Calculated properties

formula; space group; system; method; remark; computed minimum direct energy gap [eV]; measured
HfSnO4; P2_1/c; -; DFT-PBEsol; -; 2.545; -
SnSi2; I4_1/amd; -; DFT-PBE; doubtful: the gap is so narrow that the bands may be crossed or inverted; 0.027; -
NaCl (sodium chloride); -; (110) surface plane, 10.1 Å film; WC; -; 4.298; bulk NaCl (NaCl structure, Fm-3m): band gap 8.5 eV (approximate value)
Mg2SSe; P3m1; (11-20) surface, 4.1 Å film; DFT-HSE06; -; 3.853; -
CaMgH4(001) slab; P2_1/m; 12.0 Å film; DFT-PBE; -; 3.336; -
Sb4SeTe5(010) slab; C2/m; 6.3 Å film; DFT-HSE06; doubtful: the step to a band edge, which was taken from another method's bands, may not hold here; 0.186; -
ScAlN2; C2/m; (100) surface, 6.6 Å film; DFT-PBE; -; 1.267; -
Cs2O6BrCl(010) slab; Cm; 6.4 Å film; DFT-PBEsol; -; 4.421; -
alpha-cristobalite SiO2; P41212; (001) surface, 6.9 Å film; HSEsol; -; 5.449; bulk SiO2 (P42/mnm): optical gap 8.75 eV (single crystal, 290 K, optical absorption threshold)
GeSb2STe3; R3m; sheet, 1 layer; rev-vdW-DF2; -; 0.523; -
PbCdSSe(11-20) slab; P3m1; 6.1 Å film; HSE06@PBE; -; 1.937; -
GaS; P63mc; sheet, 1 layer; r2SCAN+D3(BJ); -; 3.173; bulk GaS (P63/mmc): smallest direct gap 2.8 eV (298 K, approximate one-photon absorption edge)
Zr2Rh2BiSb(11-20) slab; R3m; 9.0 Å film; revPBE; -; 0.247; -
wurtzite cadmium sulfide; P6_3mc; -; DFT (LDA); -; 0.865; band gap 2.4 eV (greenockite)
TlSe-type indium monotelluride(100) slab; -; 4.3 Å film; DFT (LDA); -; 0.718; bulk InTe (tetragonal TlSe-type, I4/mcm): band gap 0.4 eV (77 K, scanning tunnelling spectroscopy)
anatase hafnium oxide(110) slab; -; 5.7 Å film; HSE06@PBE; -; 5.420; bulk HfO2 (phase not stated): smallest direct gap 5.9 eV